r2SCAN+rVV10 predicts that (NH4)2B4O7·2H2O (space group Fdd2) has a mean atomic volume of 8.4 A^3/atom.

r²SCAN gives spinel Co2MnO4 a total magnetic moment per atom of 0.00 μB per atom. As measured, it has a saturation moment per atom of 0.014 μB (spinel, 0 K, approximate).

r²SCAN gives V2CH (space group P-3m1) a calculated density of 5.74 g/cm3, a cohesion energy of 5.33 eV/atom and an electronic DOS g(E_F) of 0.43 per eV per atom.

HSEsol gives Cu2MgHfTe4 (space group Cmm2) a calculated band gap of 0.28 eV.

r²SCAN predicts that RuRh4Ga5 (space group P4/m) has a calculated band gap of 0.00 eV.

PBE+D3 gives Li2CuO2 (space group Immm) a total magnetic moment per atom of 0.00 μB per atom. Experimentally, Li2CuO2 (Immm) has a saturation moment per atom of 0.198 μB (single crystal, in a saturating field, 1.45 K, pulsed-field magnetization to 60 T).

r²SCAN predicts that Sc6BeZnN2 (space group Fm-3m) has a bulk elastic modulus of 114 GPa.

DD-r2SCANH with spin-orbit coupling predicts that orthorhombic perovskite CaHfO3 has an excess of the smallest direct bandgap over the fundamental bandgap at the DD-r2SCANH level of 0.00 eV.

r²SCAN gives La2BiO3Br3 (space group P21/m) a mean atomic volume of 22.4 A^3/atom.

r²SCAN predicts that CoHf3Te6 (space group R-3) has a ΔH_f of -0.80 eV/atom.

r²SCAN predicts that SrNi3Pd2Si3 (space group Cmcm) (non-spin-polarized) has a mean atomic volume of 15.2 A^3/atom.

r²SCAN predicts that MnPtO4 (space group I41md) has a maximum local magnetic moment of 2.40 μB, a saturation magnetisation μ_0M_s of 0.00 T and an energy of the lowest non-ferromagnetic order relative to the ferromagnetic state of -31 meV per magnetic atom.

r2SCAN+U gives Li2TiVO4 (space group P2/m) a calculated density of 4.04 g/cm3.

GGA-PBE gives Ti2Cu (space group I4/mcm) a mean atomic volume of 15.6 A^3/atom.

r²SCAN predicts that Mg2Ni3Ge (space group R-3m) has a bulk elastic modulus of 132 GPa.

r²SCAN predicts that CaIr2As2 (space group P3221) has a total magnetic moment per atom of 0.00 μB per atom.

HSE gives NaO2 (space group Pnnm) a calculated smallest valence-to-conduction band separation at the same k-point of 2.58 eV and a calculated density of 2.22 g/cm3. In experiments on it, the density is 2.25 g/cm³ (marcasite type (III), below -77 C).

r²SCAN gives C36 ScFe2 (space group P63/mmc) a ΔH_f of -0.16 eV/atom.

GGA-PBE gives TiTcCo2 (space group Fm-3m) a calculated band gap of 0.00 eV.

r²SCAN gives CsZn4SbAs2 (space group R-3m) a mean atomic volume of 25.0 A^3/atom.

r2SCAN+U predicts that Sr3V2W2O12 (space group P4/mmm) has a total magnetic moment per atom of 0.04 μB per atom.

optB86b-vdW gives SnGeS2 (space group Pmc21) a ΔH_f of -0.42 eV/atom.

r2SCAN+U predicts that FeF3 (space group P6322) has a ΔH_f of -2.62 eV/atom. When FeF3 (R-3c) is measured, the formation enthalpy is -1042 kJ/mol (298 K).

r2SCAN+rVV10 predicts that InAlSe2 (space group I4/mcm) has a mean atomic volume of 25.3 A^3/atom.